DFT results

Crystal & Space group & Case & Theory & Remark & Result & measured \\
\hline
In$_{3}$GaBN$_{5}$ & R3m & - & GFN1-xTB (tight binding) & - & lowest optical phonon at the zone centre (negative if imaginary) -305.6 cm⁻¹ & - \\
PdNiGeSi & P2$_{1}$/m & +4.5% biaxial strain in the (001) plane & vdW-DF-cx & - & density of states within about 0.2 eV of the Fermi level 0.333 states/eV per atom & - \\
alpha-tin monosulfide & - & - & DFT (LDA) & - & volume 22.6 Å³ per atom & volume 24.19 Å³/atom (diffraction) \\
PbZnTe$_{2}$ & P$\bar{6}$m2 & at 1.5 GPa & PBE+D3(BJ) & - & change in volume -6.689 % & - \\
PtPb & P63/mmc & +1% biaxial strain in the (10-10) plane & PET-MAD-S 1.6 (machine-learned potential) & - & volume 22.7 Å³ per atom & unstrained PtPb (P63/mmc): volume 21.49 Å³/atom (diffraction) \\
Cu$_{2}$CdSnO$_{4}$ & P$\bar{3}$m1 & -1% uniaxial strain along [1-100] & SevenNet-l3i5 (machine-learned potential) & - & energy relative to the unstrained cell 0.377 meV/atom; uniaxial stress, positive in tension -0.794 GPa & - \\
NaCdSb & Pnma & +1.2% biaxial strain in the (100) plane & DFT-r2SCAN & - & lattice constant a 7.931 Å; lattice constant b 4.801 Å; lattice constant c 8.626 Å; density 5.200 g/cm³; mean distance to the nearest neighbour 3.018 Å; shortest distance from Cd to its first shell of neighbours 2.915 Å & - \\
YHg & Pm$\bar{3}$m & +1% biaxial strain in the (001) plane & LDA (VWN) & - & density of states within about 0.2 eV of the Fermi level 1.194 states/eV per atom; mean Fermi velocity 3.137 10⁵ m/s & - \\
wurtzite zinc sulfide & - & -3% uniaxial strain along [1-100] & DFT (LDA) & - & mean electron mass 0.18 electron masses & unstrained ZnS (P63mc): electron mass 0.28 m_e (experimental value quoted from Madelung's 1992 compilation) \\
SiGe & P$\bar{3}$m1 & +1.5% biaxial strain in the (0001) plane & PET-OMAD-S (machine-learned potential) & - & energy relative to the unstrained cell 5.073 meV/atom; mean in-plane stress, positive in tension 2.488 GPa & - \\
MoSSe & - & sheet & DFT-PBE & doubtful & ionization potential 5.24 eV & - \\
MoFe$_{2}$Al & Fm$\bar{3}$m & - & revPBE & - & volume 12.7 Å³ per atom & - \\
zinc-blende gallium arsenide & F$\bar{4}$3m & +1.5% biaxial strain in the (110) plane & DFT (LDA) & - & energy relative to the unstrained cell 4.859 meV/atom; mean in-plane stress, positive in tension 2.302 GPa & - \\
Cd3HgTe4 & P-43m & - & RPBE+D3 & - & theoretical band gap 0.34 eV & Cd0.75Hg0.25Te (alloy, F-43m): optical gap 1.15 eV (film, electrodeposited as x = 0.72, annealed at 300 C with Hg loss, optical absorption) \\
CsRb3Au4 & P4/mmm & P4/mmm order with 50% unlike pairs & DFT-r2SCAN & - & energy relative to the Im-3m order -1.884 meV/atom & - \\
Ga5P2As2Sb & Imm2 & - & GFN1-xTB (tight binding) & - & shear modulus (Hill average) 29.41 GPa; Young's modulus (Hill average) 76.04 GPa; Poisson's ratio (Hill average) 0.293; Vickers hardness (empirical estimate) 4.441 GPa; longitudinal speed of sound in a polycrystal 4.641 km/s; transverse speed of sound in a polycrystal 2.512 km/s & - \\
Y2InGaN4 & R3m & - & DFT-HSE06 & - & theoretical band gap 2.10 eV & - \\
Cd$_{7}$S$_{4}$Se$_{3}$ & R3m & - & PBEsol+D3(BJ) & - & volume 25.1 Å³ per atom & - \\
Ga$_{2}$CO & P$\bar{6}$m2 & - & MACE-MPA-0 (machine-learned potential) & without LO-TO splitting & top optical phonon 473 cm⁻¹ & - \\
lead zirconate & Amm2 & +1.2% biaxial strain in the (001) plane & DFT-PBE & - & longest distance from Zr to its first shell of neighbours 2.240 Å; strain normal to the (001) plane -1.077 % & - \\
KCoO$_{2}$ & I$\bar{4}$ & -0.75% biaxial strain in the (001) plane & DFT-PBE & - & strain normal to the (001) plane 1.460 % & - \\
2H-CuInO2 & P63/mmc & - & PBE0 & - & theoretical band gap 2.48 eV & - \\
TaWMo$_{2}$ & Fm$\bar{3}$m & - & DFT-PBE & - & density of states within about 0.2 eV of the Fermi level 0.448 states/eV per atom; mean Fermi velocity 7.034 10⁵ m/s; shear modulus (Hill average) 113.6 GPa; Young's modulus (Hill average) 297.1 GPa; elastic constant C11 448.8 GPa; elastic constant C12 161.8 GPa & - \\
molybdenum diselenide & - & freestanding sheet, +3% biaxial strain in its plane & GFN1-xTB (tight binding) & - & energy relative to the unstrained cell 16.66 meV/atom; mean in-plane stress, positive in tension 2.583 N/m & - \\
cubic Laves phase NaAu$_{2}$ & - & -0.5% biaxial strain in the (001) plane & DFT-r2SCAN & - & density of states at the Fermi level 0.224 states/eV per atom; energy relative to the unstrained cell 0.304 meV/atom; mean in-plane stress, positive in tension -0.493 GPa & - \\
orthorhombic CrVO4 & Cmcm & - & DFT-r2SCAN & not the ground state; doubtful & hole mass (harmonic mean over directions) 2.132 m_e & - \\
RuIrCo & P3m1 & -0.75% biaxial strain in the (0001) plane & DFT-PBEsol & - & volume 12.6 Å³ per atom & - \\
V$_{2}$S$_{3}$Se & - & freestanding sheet, on the lattice of Mo2S3Se & HSEsol & - & largest spin moment on one atom 1.157 μB & - \\
Y$_{2}$AlN$_{3}$ & C2/m & - & DFT-r2SCAN & doubtful & mean electron mass 0.30 electron masses & - \\
Mo$_{2}$SeTe$_{3}$ & P3m1 & - & DFT-PBE & doubtful: it includes the strain energy of another functional's geometry & energy of formation -0.36 eV per atom & - \\
Ba3Ru2O7 & I4/mmm & - & MACE-MPA-0 (machine-learned potential) & - & elastic constant C44 47.27 GPa & - \\
B7N6As & I-4m2 & - & DFT-PBE & doubtful: it includes the strain energy of another functional's geometry & energy of formation -0.72 eV per atom & - \\